DFT results

PBEsol+D3(BJ) gives Sn3SiGe5C9 in P31m (-1% biaxial strain in the (0001) plane) a computed band-gap energy of 1.02 eV.
DFT-PBE gives ordered Mg0.75Zn0.25O in C2/m ((001) biaxial strain, ε = +1%) a strain energy per atom of 1.636 meV/atom and an average in-plane stress (tensile positive) of 2.882 GPa.
WC predicts that Cd2 Mg1 S4 Zn1 in P3m1 (ordering with P3m1 symmetry, 20% of pairs unlike) (remark: doubtful: it includes the strain energy of another functional's geometry) has a heat of formation of -0.88 eV atom⁻¹.
DFT-PBEsol predicts that Cr1 Na1 Se2 in R-3m (under uniaxial strain of +1.5% in the [1-100] direction) (remark: doubtful) has a CBM effective mass of 0.39 m_e.
DFT-r2SCAN gives ordered W0.5Mo0.5N in P3m1 a lattice constant a of 2.848 Å, a c lattice constant of 23.02 Å, a mass per unit volume of 12.64 g/cm3, an average nearest-neighbour interatomic distance of 2.159 Å, a shortest N nearest-neighbour distance of 2.125 Å and a maximum distance from N to its first-shell neighbors of 2.259 Å.
DFT-PBE predicts that ordered CdSe0.5Te0.5 in P4/mmm has a D(E) averaged from about 0.2 eV below to about 0.2 eV above EF of 0.299 states/eV per atom and an avg. Fermi velocity vF of 4.794 10⁵ m/s.
DFT-PBEsol predicts that alpha-MgH2 in P42/mnm has an average volume per atom of 10.0 Å³ per atom. Experimentally, it has a volume of 10.27 Å³/atom (diffraction).
PET-MAD-S 1.6 (machine-learned potential) predicts that Ag1 Cl6 Cs2 Y1 in P4/mmm has a GH of 11.48 GPa, a Young's modulus (Voigt–Reuss–Hill average) of 29.36 GPa, a stiffness matrix element C11 of 62.38 GPa, a stiffness matrix element C12 of 15.42 GPa, a stiffness matrix element C13 of 7.23 GPa and a stiffness matrix element C33 of 29.96 GPa.
DFT-PBEsol gives Be3MgS3Se in R3m a harmonic mean of the directional hole effective masses of 0.538 m_e, a GH of 37.18 GPa, a Young's modulus (Voigt–Reuss–Hill average) of 96.23 GPa, a stiffness matrix element C11 of 139.6 GPa and a stiffness matrix element C12 of 45.29 GPa.
DFT-r2SCAN predicts that Cd4 Mg2 S3 Se3 in P3m1 (pressurized to 8 GPa) has a lattice constant a of 4.048 Å, a c lattice constant of 19.82 Å, a mass per unit volume of 4.907 g/cm3, an average nearest-neighbour interatomic distance of 2.452 Å, a shortest S nearest-neighbour distance of 2.354 Å and a maximum distance from S to its first-shell neighbors of 2.469 Å.
CHGNet 0.3.0 (machine-learned potential) predicts that Au1 Pd1 Sn2 in P-3m1 (under uniaxial strain of -1% in the [0001] direction) has a strain energy per atom of 0.232 meV/atom and a σ_uniaxial (tensile > 0) of -0.358 GPa.
DFT-PBE gives Mg1 Sc2 Si2 in P4mm an average volume per atom of 26.1 Å³ per atom.